Calculated properties

- green phase BaTm2CuO5: HSE06 volume 13.2 Å³ per atom [expt.: volume = 13.39 Å³/atom (diffraction)]
- CsGdZnTe3 in #63: BLYP volume 41.6 Å³ per atom [expt.: volume = 35.98 Å³/atom (153 K, diffraction)]
- alpha-dysprosium(III) sulfide: r2SCAN volume 21.4 Å³ per atom [expt.: volume = 21.38 Å³/atom (diffraction)]
- barium hexaboride (BaB6) in #221: PBE volume 11.1 Å³ per atom [expt.: volume = 11.11 Å³/atom (diffraction)]